[Stillinger-Weber (force field)] CdHgZnSe3 in Cm, #8: volume = 26.1 Å³/atom
[DFT (PBEsol)] Y2Ag2Ga in Cmmm, #65, using the Y2Cu2Ga cell parameters: density of states within about 0.2 eV of the Fermi level = 0.636 states/eV per atom
[HSE06 hybrid DFT] Ra2ZrSnO6 in Fm-3m, #225: calculated band gap = 5.61 eV
[DFT-LDA] RbLi2OCl in P4/mmm, #123: calculated band gap = 2.15 eV
[WC] BaMo2O4 in Imma, #74: largest spin moment on one atom = 1.981 μB
[GFN1-xTB (tight binding)] 2H-tungsten(IV) selenide in P6_3/mmc, #194, uniaxial strain ε = -3% along [0001]: volume = 18.4 Å³/atom; vs lab value: unstrained WSe2 (P63/mmc): volume = 20.15 Å³/atom (diffraction)
[rev-vdW-DF2] As2S2Se in R-3m, #166: shear modulus (Hill average) = 29.28 GPa, Young's modulus (Hill average) = 71.86 GPa, elastic constant C11 = 118.3 GPa, elastic constant C12 = 33.47 GPa, elastic constant C13 = 23.63 GPa
[r2SCAN meta-GGA] monocalcium gallate in P2_1/m, #11: lowest optical phonon at the zone centre (negative if imaginary) = 126.7 cm⁻¹, mean electronic relative permittivity = 3.594, long-wavelength refractive index (mean over directions) = 1.896; vs lab value: CaGa2O4 (phase not stated): refractive index = 1.778 (at 589 nm, greatest principal value)
[DFT-LDA] ScZn2Sb in I4/mmm, #139, using the ScAu2Sb cell parameters: density of states within about 0.2 eV of the Fermi level = 0.686 states/eV per atom, mean Fermi velocity = 5.386 10⁵ m/s
[HISS] Cd2PbS2Te in Imm2: calculated band gap = 1.72 eV
[vdW-DF2] AuPS2 in Pm, #6, (100) plane strained biaxially by -1% (remark: without LO-TO splitting): highest zone-center phonon frequency = 528 cm-1
[HSE06 hybrid DFT] Pb5SnS4Se2 in P-3m1, #164, (11-20) plane strained biaxially by -1.2%: calculated band gap = 0.44 eV
[M06-SX] LiNbO2 in R3m: calculated band gap = 2.75 eV
[MACE-MPA-0 (machine-learned potential)] Sc4SnO8 in C2/m, #12: formation energy = -3.18 eV/atom
[DFT (PBEsol)] Zn5SSe4 in R3m, +2.4% biaxial strain in the (11-20) plane (remark: doubtful): mean electronic relative permittivity = 7.275, long-wavelength refractive index (mean over directions) = 2.697
[r2SCAN meta-GGA] YNi2Ga2C in P4/mmm, #123: density of states within about 0.2 eV of the Fermi level = 0.400 states/eV per atom
[r2SCAN meta-GGA] ordered In0.5Al0.5S in C2/c, #15: volume = 24.8 Å³/atom
[SCAN] Ti2PtRhCu2Al2 in P-4m2, #115: volume = 13.8 Å³/atom
[r2SCAN meta-GGA] TiRuAl2 in Fm-3m, #225: density = 5.825 g/cm³, mean distance to the nearest neighbour = 2.658 Å, lattice constant a = 6.139 Å, mean distance from the Ru site to its 8 nearest neighbours = 2.658 Å
[DFT (PBEsol)] K2SbO3F in I4mm, #107: lowest optical phonon at the zone centre (negative if imaginary) = 126.1 cm⁻¹
[DFT (PBEsol)] Cs2HfCl4Br2 in C2/m, #12, (100) plane strained biaxially by +1%: volume = 32.2 Å³/atom
[r2SCAN meta-GGA] AgCd2AlTe4 in I-42m, +1.5% biaxial strain in the (001) plane: volume = 33.2 Å³/atom
[r2SCAN meta-GGA] VMo in Cmmm, #65: density of states within about 0.2 eV of the Fermi level = 0.875 states/eV per atom, mean Fermi velocity = 5.199 10⁵ m/s, shear modulus (Hill average) = 71.42 GPa, Young's modulus (Hill average) = 194.5 GPa, Poisson's ratio (Hill average) = 0.362, longitudinal speed of sound in a polycrystal = 6.250 km/s
[LC-ωPBE] zinc-blende ZnS in F-43m, #216: calculated band gap = 8.24 eV; vs lab value: band gap = 3.68 eV (cubic, 298 K)